* tetragonal Sn<sub>2</sub>Au<sub>2</sub>Ba [I4/mmm, No. 139]: HSE wavenumber of the lowest-lying optical phonon at the Brillouin zone centre (negative if imaginary) 46.15 cm-1
* Ca2CdP2 [P3m1]: r²SCAN mean atomic volume 24 A^3/atom; vs measured: Ca2CdP2 (Cmc21): volume 23.95 Å³/atom (296 K, diffraction)
* orthorhombic WTa<sub>2</sub>Si<sub>6</sub> [C222, No. 21]: r²SCAN formation energy -0.4 eV atom⁻¹
* Ag2TiInO4 [C2/m]: HISS (remark: not the ground state; doubtful) calculated E<sub>g</sub> 1.8 eV